Formula  Space group  System  Functional  Volume per atom [Å3/atom]  experiment
InGa3PSb2As  Pmm2  -3% uniaxial strain along [001]  SevenNet-l3i5 (machine-learned potential)  27  -
Sn3As4  I-43d  -  r²SCAN  28  -
GeS2  P21/c  -  r²SCAN+rVV10  24  GeS2 (I-42d): volume = 22.88 Å³/atom (diffraction)
rutile HfO2  P42/mnm  -2% biaxial strain in the (001) plane  LAK  12  unstrained HfO2 (P21/c): volume = 11.53 Å³/atom (diffraction)